We ran DFT-r2SCAN on TaNbW2O8 [Cmm2] and found that its average DOS within approximately ±0.4 eV of the Fermi level is 0.338 states/eV per atom.

When ordered PbGe0.5Si4.5C6 [No. 156] is calculated with PET-MAD-S 1.6 (machine-learned potential), the polycrystalline transverse sound velocity is 5.271 km/s and the Debye temperature from elastic constants is 764.4 K.

We ran r²SCAN+D3(BJ) on a neutral Cu interstitial (Cu_i) in S3SeTaW [No. 156] (supercell of 36 atoms) and found that its maximum displacement of a host atom from its unrelaxed position is 0.190 Å.

When Se substituting for Cl (next to 4 Br, 4 Cl and 3 La) in La2Cl3Br3 [Pm] (16.7% Se) is calculated with DFT-PBEsol, the total spin moment m_s of the cell is 1 μB and the largest on-site spin moment is 0.447 μB.

When neutral antisite Si on the Ge sublattice (SiGe) in ordered Sn0.125Ge0.125Si0.75 [No. 111] (supercell of 32 atoms) is calculated with DFT-PBEsol, the mean outward relaxation of the nearest neighbours around the defect is -0.039 Å and the maximum displacement of a host atom from its unrelaxed position is 0.039 Å.

When ordered Al0.5In0.5P0.25As0.75 [No. 6] is calculated with HSEsol, the calculated band-gap energy is 1.73 eV.

When neutral antisite Ti on the Nb sublattice (TiNb) (site 1 of 2) in Al9Nb3Ti4 [No. 123] (32 atoms per supercell, pure elements as reference) is calculated with PET-OMAD-S (machine-learned potential), the ΔE_f is -0.18 eV.

When ZnS (8-layer polytype, P63mc) is measured, the volume is 19.71 Å³/atom (diffraction). We ran AM05 on rock-salt zinc monosulfide and found that its average volume per atom is 15.8 Å^3/atom.

We ran PET-MAD-S 1.6 (machine-learned potential) on a (100)-oriented PtSi2Zr surface [No. 31] (4.1 Å thick) and found that its surface energy is 1.40 J/m2.

We ran PET-OMat-S (machine-learned potential) on WMoSi4 [P21/m] and found that its formation energy per atom is -0.41 eV/atom.

We ran DFT-PBE on a (001)-oriented Mg2O3Zn surface [No. 71] (13.6 Å thick) and found that its surface energy is 1.99 J/m2.

Measurements on unstrained MoS2 (hexagonal MoS2 type, P63/mmc) find a = 3.16, c = 12.295 Å. We ran PBE+D3(BJ) on 2H-moly disulfide (at a (0001) biaxial strain of +2.4%) and found that its unit-cell parameter a is 3.224 Å and its unit cell dimension c is 11.97 Å.

When the (100) surface of MnP-type PdSi [Pnma] (8.3 Å film) is calculated with MACE-MPA-0 (machine-learned potential), the surface energy is 1.49 J/m2.

In experiments on Se (P3121), the band gap is 1.8 eV (298 K). We ran HSEsol on Se (elemental selenium) [No. 152] and found that its calculated band-gap energy is 1.02 eV.

We ran PET-OMat-S (machine-learned potential) on Sn substituting for Sc (SnSc) in InN3ScY [No. 156] (substitution level 1/4) and found that its substitution energy E_sub is 5.00 eV.

We ran DFT-PBEsol on CoPd [No. 12] and found that its shortest nearest-neighbor distance is 2.433 Å.

When a (110) surface slab of SrTe (strontium monotelluride) (thickness ~9 Å, Pb replacing the outermost Sr atoms) is calculated with DFT-HSE06, the ionization potential is 5.36 eV.

When a (100)-oriented ThCr2Si2-type Ir2Si2Y surface (6.0 Å thick) is calculated with DFT (LDA) (remark: doubtful), the average DOS within approximately ±0.2 eV of the Fermi level is 0.493 states/eV per atom.

We ran DFT-r2SCAN on a (110)-oriented rock-salt strontium monoselenide surface (11.0 Å thick) and found that its surface energy is 0.83 J/m2.

We ran PBE+D3(BJ) on AsS12Sb7 [No. 6] and found that its average bond length from Sb to its 3 closest atoms is 2.585 Å and its average bond length from As to its 3 closest atoms is 2.442 Å.

When TiGeSi [Fdd2] is calculated with DFT-PBEsol, the average volume per atom is 14.6 Å^3/atom.

We ran DFT-PBE on the (10-10) surface of wurtzite CdS [P63mc] (14.6 Å film) and found that its surface energy is 0.32 J/m2.

We ran DFT-r2SCAN on Ge3Sb2SeS2Te3 [Cm] and found that its calculated band-gap energy is 0.52 eV.

We ran PBE0 on a neutral O vacancy (next to 1 Ge and 2 Sn) in SnGeO4 [P21/c] (24-atom cell) and found that its calculated maximum gap around the Fermi energy is 2.304 eV and its calculated HOMO-LUMO energy gap ΔE_HL is 2.304 eV.